First-principles data

ZnO | WC (remark: without LO-TO splitting) | ω_max(Γ) 547 cm-1 [experiment: highest zone-centre phonon = 552 cm⁻¹ (the silent B1 mode, at 10 K, by inelastic neutron scattering, on a single crystal)]
MgCd2Se3 (space group I-4m2) | PBEsol (remark: without LO-TO splitting) | ω_max(Γ) 289 cm-1
ZnSe | LDA (remark: without LO-TO splitting) | ω_max(Γ) 219 cm-1 [experiment: highest zone-centre phonon = 205 cm⁻¹ (zinc blende, powder, 300 K, Raman scattering)]
Ti3Ni2 (space group P-3m1) | PBEsol (remark: without LO-TO splitting) | ω_max(Γ) 261 cm-1
zinc-blende BAs, +1.5% biaxial strain parallel to (001) | PBEsol (remark: without LO-TO splitting) | ω_max(Γ) 677 cm-1 [experiment: unstrained BAs (zinc blende, F-43m): highest zone-centre phonon = 697.7 cm⁻¹ (single crystal, Raman spectroscopy)]
dolomite-type MgCdC₂O₆ | PBEsol (remark: without LO-TO splitting) | ω_max(Γ) 1422 cm-1
RbH (space group Fm3̄m), in the KH lattice | PBEsol (remark: without LO-TO splitting) | ω_max(Γ) 576 cm-1
AsAlNP (space group Pmm2) | PBEsol (remark: without LO-TO splitting) | ω_max(Γ) 691 cm-1
B2 AuMg, -0.8% strain applied along the [001] axis | EAM (force field) (remark: without LO-TO splitting) | ω_max(Γ) 256 cm-1
perovskite MgKF₃ | LDA (remark: without LO-TO splitting) | ω_max(Γ) 524 cm-1 [experiment: highest zone-centre phonon = 498 cm⁻¹ (cubic perovskite, highest of three infrared-active f1u modes, infrared absorption)]
Ca₃PCl₃ perovskite, -3% biaxial strain parallel to (001) | PBEsol (remark: without LO-TO splitting) | ω_max(Γ) 328 cm-1
AlB2-type NbB2 (space group P6/mmm) | PBE (remark: without LO-TO splitting) | ω_max(Γ) 779 cm-1
SnSi₂ (space group I4̄m2) | PBEsol (remark: without LO-TO splitting) | ω_max(Γ) 434 cm-1
LiH (space group Fm3̄m) | PBEsol (remark: without LO-TO splitting) | ω_max(Γ) 622 cm-1 [experiment: highest zone-centre phonon = 590.4 cm⁻¹ (zone-centre TO phonon)]
Al₂ScInN₄ (space group R3̄m), in the YScAl₂N₄ lattice | PET-MAD-S 1.6 (machine-learned potential) (remark: without LO-TO splitting) | ω_max(Γ) 718 cm-1
half-Heusler NiHfSi | PBEsol (remark: without LO-TO splitting) | ω_max(Γ) 311 cm-1
Re3Ga (space group Pm-3n) | PET-OMAD-S (machine-learned potential) (remark: without LO-TO splitting) | ω_max(Γ) 236 cm-1
γ-AlTi | r2SCAN (remark: without LO-TO splitting) | ω_max(Γ) 313 cm-1
zinc-blende BeSe (space group F4̄3m) | PBEsol (remark: without LO-TO splitting) | ω_max(Γ) 511 cm-1 [experiment: BeSe (F-43m): highest zone-centre phonon = 501 cm⁻¹ (film, Raman scattering)]
Li₂O (space group Fm3̄m), sheared by +2.25% between the [001] and [110] axes | PBE (remark: without LO-TO splitting) | ω_max(Γ) 527 cm-1 [experiment: unstrained Li2O (antifluorite, Fm-3m): highest zone-centre phonon = 520 cm⁻¹ (powder, Raman spectroscopy)]
TaW3 (space group Pm-3m) | PBEsol (remark: without LO-TO splitting) | ω_max(Γ) 197 cm-1
beta-PbLi (space group Pm3̄m) | PET-OMAD-S (machine-learned potential) (remark: without LO-TO splitting) | ω_max(Γ) 249 cm-1
Ga₂NP (space group Pmc2₁) | PBEsol (remark: without LO-TO splitting) | ω_max(Γ) 577 cm-1
zinc-blende CdS | PBE (remark: without LO-TO splitting) | ω_max(Γ) 216 cm-1 [experiment: CdS (F-43m): highest zone-centre phonon = 246 cm⁻¹ (film, 4.1 nm, 100 K, in situ resonant Raman)]
InCuAg (space group F4̄3m) | r2SCAN (remark: without LO-TO splitting) | ω_max(Γ) 178 cm-1
AlCuAg₂ (space group P3m1) | EAM (force field) (remark: without LO-TO splitting) | ω_max(Γ) 258 cm-1
GeSiC2 (space group R3m), +1% biaxial strain in the (0001) plane | PBEsol (remark: without LO-TO splitting) | ω_max(Γ) 921 cm-1
delafossite GaCuO₂, P = 2.5 GPa | PET-OMAD-S (machine-learned potential) (remark: without LO-TO splitting) | ω_max(Γ) 710 cm-1 [experiment: GaCuO2 (rhombohedral delafossite, R-3m) at ambient pressure: highest zone-centre phonon = 729 cm⁻¹ (Raman spectroscopy)]
L12 Tl₃La | PET-OMAD-S (machine-learned potential) (remark: without LO-TO splitting) | ω_max(Γ) 108 cm-1
RuZr₂C (space group P6₃/mmc) | PBEsol (remark: without LO-TO splitting) | ω_max(Γ) 535 cm-1
TaTiGe₂ (space group Pmmm) | PET-OMat-S (machine-learned potential) (remark: without LO-TO splitting) | ω_max(Γ) 223 cm-1
A15 AuV₃ (space group Pm3̄n) | PBEsol (remark: without LO-TO splitting) | ω_max(Γ) 238 cm-1